Computed values

formula & symmetry & system & functional & remark & result & experiment \\
\hline
La2PdAs2 & P63/mmc & +3% biaxial strain in the (0001) plane & r2SCAN & - & V/N 26.3 A^3/atom & - \\
FeRhPdGa & F-43m & - & r2SCAN & - & DOS within ~0.2 eV of E_F 0.783 states/eV per atom; ⟨v_F⟩ 2.870 10⁵ m/s; spin polarization ratio near the Fermi energy -50.56 %; largest local spin magnetic moment μ_spin 3.283 Bohr magnetons & - \\
rhombohedral Ta3PtS4Te4 & No. 160 & - & MACE-MPA-0 (machine-learned potential) & - & Voigt–Reuss–Hill shear modulus 15.55 GPa; isotropic Young's modulus in the Voigt–Reuss–Hill (VRH) scheme 42.14 GPa; c11 68.76 GPa; c12 38.61 GPa; c13 36.32 GPa; c33 76.83 GPa & - \\
trigonal Cd2MgSSe2 & No. 164 & - & PBEsol & - & formation energy from the elements -0.74 eV per atom & - \\
tetragonal TaZnAl2 & No. 123 & - & vdW-DF3-opt2 & - & compression modulus 133 GPa & - \\
trigonal Zr2PtS6 & No. 162 & - & rev-vdW-DF2 & - & calculated E_g^dir 1.250 eV & - \\
Bi7SbSe12 & Pm & - & r2SCAN+D3(BJ) & - & CBM effective mass 0.41 m_0 & - \\
orthorhombic CuAg3V4O12 & No. 71 & (001) biaxial strain, ε = +3% & PBEsol & - & V/N 10.3 A^3/atom & - \\
hexagonal KHF2 & No. 194 & - & HSE06 & - & calculated E_g^dir 8.663 eV; Voigt–Reuss–Hill shear modulus 5.56 GPa; isotropic Young's modulus in the Voigt–Reuss–Hill (VRH) scheme 15.39 GPa; c11 29.39 GPa; c12 14.97 GPa; c13 17.66 GPa & - \\
monoclinic C4H6N6S3 & No. 15 & - & r2SCAN+rVV10 & doubtful & CBM effective mass 5.53 m_0 & - \\
orthorhombic Pt5Ga3 & No. 55 & - & r2SCAN+SOC & - & DOS within ~0.4 eV of E_F 0.287 states/eV per atom & - \\
tetragonal YbMn2Pb2 & No. 139 & - & MACE-MPA-0 (machine-learned potential) & not the ground state & formation energy from the elements 0.13 eV per atom & - \\
orthorhombic CaPd6Bi & No. 65 & - & PBEsol & - & formation energy from the elements -0.40 eV per atom & - \\
orthorhombic BaSn3S4 & No. 65 & - & HSEsol & - & calculated electronic band gap 0.31 eV & - \\
rhombohedral Al4Si3GeO14 & No. 166 & - & HSE06 & - & strong-absorption onset (α = 10 μm⁻¹) 6.444 eV; reflectivity at 589 nm 7.800 %; real part of the complex refractive index at 589 nm 1.775; extinction coefficient k at 589 nm 0.000; real part of the complex refractive index at 193 nm 2.030; extinction coefficient k at 193 nm 0.142 & - \\
trigonal Y2Pt4In3 & No. 164 & - & r2SCAN & - & volumetric mass density 11.71 g/cm3; ⟨d_NN⟩ 2.768 Å; a-axis lattice constant 4.660 Å; c-axis lattice parameter 9.818 Å; d_avg (Pt site to first-shell neighbours) 2.954 Å & - \\
triclinic Ga2SnSi3O11 & No. 1 & - & MACE-MPA-0+D3(BJ) (machine-learned potential) & without LO-TO splitting & highest optical phonon frequency at Γ 1060 cm⁻¹ & - \\
orthorhombic V6MnCo & No. 65 & 2.5 GPa & r2SCAN & - & DOS within ~0.4 eV of E_F 0.833 states/eV per atom & - \\
tetragonal Ni5GaSe2 & No. 139 & (001) biaxial strain, ε = -3% & r2SCAN+rVV10 & - & relative change in the (001) interplanar spacing 3.057 % & - \\
rhombohedral Hg3Zn4S3Te4 & No. 160 & - & PET-OMat-S (machine-learned potential) & - & V/N 28.3 A^3/atom & - \\
nickeline (NiAs) & - & - & revTPSS & - & DOS within ~0.2 eV of E_F 0.533 states/eV per atom; ⟨v_F⟩ 5.696 10⁵ m/s & - \\
rhombohedral CsKInBi & No. 160 & 1 GPa & HSE06 & - & volumetric change -8.270 % & - \\
Sr4Li4AsPBi2 & P-6m2 & - & PET-MAD-S 1.6 (machine-learned potential) & - & lowest q = 0 optical phonon frequency ν_opt (minus sign if imaginary) 38.78 cm⁻¹ & - \\
trigonal Cu2GaScO4 & No. 164 & at the lattice parameters of Cu2GaAlO4 & PBEsol & - & lowest q = 0 optical phonon frequency ν_opt (minus sign if imaginary) 21.30 cm⁻¹; average ε_∞ 6.544; n_avg (long-wavelength limit, mean over directions) 2.558 & - \\
tetragonal KCoF3 & No. 123 & -0.75% [001] uniaxial strain & PBEsol & - & DOS within ~0.4 eV of E_F 0.696 states/eV per atom; largest local spin magnetic moment μ_spin 2.630 Bohr magnetons; elastic strain energy 0.391 meV atom⁻¹; uniaxial tensile stress (negative in compression) -0.898 GPa & unstrained KCoF3 (P4/mmm): ordered moment 3.33 μB (powder, for Co, neutron diffraction) \\
orthorhombic Pt2Ni & No. 63 & - & PBEsol & - & polycrystalline longitudinal sound velocity 4.631 km/s; isotropic aggregate V_S 2.298 km/s; Debye temperature from elastic wave velocities 321.4 K & - \\
Li2NbVSe4 & P-6m2 & - & PBEsol & - & formation energy from the elements -1.06 eV per atom & - \\
orthorhombic Ga5N2P2As & No. 20 & - & PET-OMat-S+D3(BJ) (machine-learned potential) & - & Voigt–Reuss–Hill shear modulus 55.49 GPa; isotropic Young's modulus in the Voigt–Reuss–Hill (VRH) scheme 140.8 GPa; highest Γ-point phonon frequency of the simulation cell 536.8 cm⁻¹; configurational energy (Imm2 ordering taken as zero) -0.494 meV atom⁻¹; ν_VRH 0.269; Vickers hardness (empirical model) 8.379 GPa & - \\
tetragonal Ga2S2Te & No. 109 & -0.5% [100] uniaxial strain & HSE06 & doubtful: the cell may not be fully relaxed & elastic strain energy 0.169 meV atom⁻¹; uniaxial tensile stress (negative in compression) -0.345 GPa & - \\
CdI2-type NiO2 & - & relaxed from P-3m1 & RPA@r2SCAN & - & formation energy from the elements -0.72 eV per atom & - \\
triclinic C6H12AgN2O8 & No. 2 & 2 GPa & HSE06+D3(BJ) & - & V/N 8.5 A^3/atom & - \\
orthorhombic RbHg2InTe4 & No. 23 & - & rSCAN & - & reciprocal of the direction-averaged inverse hole effective mass 1.126 m_0 & - \\